Computed values

[vdW-DF3-opt2] LaZr (Pm-3m, No. 221), fixed LaIn cell: mean density of states in a window of roughly ±0.2 eV centred on EF = 1.670 states/eV per atom, average Fermi velocity = 2.766 10⁵ m/s
[DFT (LDA)] Ca2NiO3F (P4/nmm, No. 129): calculated VBM–CBM gap = 0.00 eV
[DFT-PBEsol] IrB2 (Pmmn, No. 59), under an applied pressure of 10 GPa: mean density of states in a window of roughly ±0.2 eV centred on EF = 0.265 states/eV per atom
[SevenNet-0 (machine-learned potential)] MgTiO3 (Cmcm, No. 63): polycrystalline shear modulus in the Voigt-Reuss-Hill approximation = 46.76 GPa, Young's modulus E in the Hill approximation = 127.6 GPa, polycrystalline Poisson's ratio ν (Hill average) = 0.364, vL (polycrystal) = 7.359 km s⁻¹, aggregate shear-wave velocity VS = 3.402 km s⁻¹, Debye temperature ΘD from the average sound velocity = 531.8 K [lab value: MgTiO3 (R-3): Debye temperature = 687 K (from elastic constants, from the density and sound velocities measured by Liebermann); MgTiO3 (ilmenite structure, R-3): longitudinal speed of sound = 8.38 km/s (polycrystal), transverse speed of sound = 4.49 km/s (polycrystal)]